Task: estimate the DFT (PBEsol) result for Mg4Ag3AuSb4 [P-43m].
Answer: V/N 22.5 A^3/atom

Q: What does MACE-MPA-0 (machine-learned potential) give for Ru3Cu [P-6m2]?
A: The V/N is 13.5 A^3/atom.

Q: What does r2SCAN meta-GGA give for VMo3N4 [P-6m2]?
A: The V/N is 9.7 A^3/atom.

Q: What does DFT (PBEsol) give for W2PtAl5 [P4/mmm]?
A: The V/N is 15.0 A^3/atom.

Task: estimate the PET-OMAD-S (machine-learned potential) result for ordered Ge0.75Sn0.25 [P-4m2].
Answer: V/N 25.6 A^3/atom

Q: What does DFT-LDA give for O3-NaRhO2 [R-3m]?
A: The V/N is 10.3 A^3/atom.
In experiments on it, the volume is 10.75 Å³/atom (diffraction).

Q: What does vdW-DF2 give for double perovskite barium magnesium tungstate [Fm-3m]?
A: The V/N is 14.4 A^3/atom.
In the lab, it shows a volume of 13.35 Å³/atom (diffraction).

Task: estimate the DFT-LDA result for CdHgSe2 [R3m].
Answer: V/N 27.5 A^3/atom

Task: estimate the DFT (PBE) result for rutile ruthenium dioxide (ε_[110] = +1.5%, uniaxial).
Answer: V/N 10.8 A^3/atom
As measured, unstrained RuO2 (P42/mnm) has a volume of 10.45 Å³/atom (diffraction).

Task: estimate the r2SCAN meta-GGA result for ordered Ba0.25Sr0.75S [Pm-3m].
Answer: V/N 29.2 A^3/atom

Task: estimate the SevenNet-0 (machine-learned potential) result for NiAs-type SnCu [P63/mmc] (ε_[0001] = +2%, uniaxial).
Answer: V/N 19.5 A^3/atom
Experimentally, unstrained SnCu (P63/mmc) has a volume of 19.33 Å³/atom (diffraction).

Q: What does PET-MAD-S 1.6 (machine-learned potential) give for VFeSb [F-43m] (at 2 GPa)?
A: The V/N is 15.7 A^3/atom.

Q: What does MEAM (force field) give for lithium [Im-3m] (under 1 GPa pressure)?
A: The V/N is 19.8 A^3/atom.
Experimentally, Li (Im-3m) at ambient pressure has a volume of 21.61 Å³/atom (293 K, diffraction).

Task: estimate the DFT (PBEsol) result for beta-Sn [I41/amd] (at 2 GPa).
Answer: V/N 26.0 A^3/atom
In the lab, Sn (I41/amd) at ambient pressure shows a volume of 27.06 Å³/atom (298 K, diffraction).

Task: estimate the EAM (force field) result for D022 titanium trialuminide (under 3 GPa pressure) (remark: doubtful: it relaxed to a cell whose proportions differ from the given one's by over 8%).
Answer: V/N 16.3 A^3/atom

Q: What does PBEsol+D3(BJ) give for CaMg2Bi2 [P-3m1]?
A: The V/N is 28.0 A^3/atom.
As measured, it has a volume of 29.76 Å³/atom (diffraction).

Q: What does PET-OMat-S+D3(BJ) (machine-learned potential) give for half-Heusler LiCdP?
A: The V/N is 18.2 A^3/atom.

Q: What does DFT (PBEsol) give for zinc-blende gallium phosphide [F-43m] (+1.6% equibiaxial strain in (001))?
A: The V/N is 20.4 A^3/atom.
As measured, unstrained GaP (F-43m) has a volume of 20.24 Å³/atom (diffraction).

Task: estimate the optB88-vdW result for ordered RbI0.5Br0.5 [P4/mmm].
Answer: V/N 45.5 A^3/atom

Task: estimate the DFT (PBEsol) result for LiMg2Ag3 [P-3m1].
Answer: V/N 16.9 A^3/atom

Task: estimate the DFT-LDA result for GaAl2N3 [P3m1].
Answer: V/N 10.5 A^3/atom

Q: What does DFT (PBE) give for CsCl-type cesium bromide?
A: The V/N is 42.1 A^3/atom.

Task: estimate the SCAN result for Li3Au [Fm-3m].
Answer: V/N 14.8 A^3/atom
As measured, it has a volume of 15.64 Å³/atom (diffraction).

Q: What does SevenNet-0 (machine-learned potential) give for NiSi3P4 [I-42m] (-1% equibiaxial strain in (001))?
A: The V/N is 17.6 A^3/atom.
Measurements on unstrained NiSi3P4 (I-42m) find a volume of 17.22 Å³/atom (diffraction).

Task: estimate the revTPSS result for hexagonal diamond (carbon).
Answer: V/N 5.7 A^3/atom
Measurements on it find a volume of 5.56 Å³/atom (diffraction).

Task: estimate the DFT (PBEsol) result for LiC [Immm] (+1.6% equibiaxial strain in (001)).
Answer: V/N 11.7 A^3/atom
Measurements on unstrained LiC (Immm) find a volume of 11.99 Å³/atom (diffraction).

Q: What does DFT (PBEsol) give for gold(I) iodide [F-43m]?
A: The V/N is 32.3 A^3/atom.
Experimentally, AuI (P42/ncm) has a volume of 32.48 Å³/atom (diffraction).

Q: What does DFT (PBEsol) give for cubic Laves phase NaAu2?
A: The V/N is 19.8 A^3/atom.
As measured, NaAu2 (Fd-3m) has a volume of 20.16 Å³/atom (diffraction).

Task: estimate the DFT-LDA result for rock-salt silver chloride (relaxed from the rocksalt structure).
Answer: V/N 19.2 A^3/atom
In the lab, AgCl (Fm-3m) shows a volume of 21.33 Å³/atom (diffraction).

Task: estimate the DFT (PBEsol) result for tetragonal silicon disulfide [I-42d] (-1.5% equibiaxial strain in (001)).
Answer: V/N 21.4 A^3/atom
Experiment gives unstrained SiS2 (I-42d) a volume of 21.34 Å³/atom (diffraction).

Task: estimate the r2SCAN meta-GGA result for HfZrCSi [P4/mmm].
Answer: V/N 16.1 A^3/atom

Task: estimate the GFN1-xTB (tight binding) result for ordered AlP0.5As0.5 [P-4m2].
Answer: V/N 21.4 A^3/atom